Simulation summary

Crystal  Symmetry  Case  observed  Method  Remark  Result
LaN2  Fm-3m  -  -  r²SCAN  doubtful  heat of formation 0.44 eV/atom
HfWNb2N4  P-6m2  -  -  r²SCAN  -  bulk modulus B 326 GPa
δ-AuSn  No. 194  ε_biax = +1% in the (11-20) plane  unstrained AuSn (P63/mmc): volume 22.35 Å³/atom (diffraction)  PET-OMAD-S (machine-learned potential)  -  cell volume per atom 22.7 Å³ per atom
wurtzite ZnO  -  at 6 GPa  ZnO (P63mc): highest zone-centre phonon 552 cm⁻¹ (the silent B1 mode, at 10 K, by inelastic neutron scattering, on a single crystal)  GGA-PBEsol  without LO-TO splitting  highest-frequency Γ mode without LO–TO splitting 560 cm-1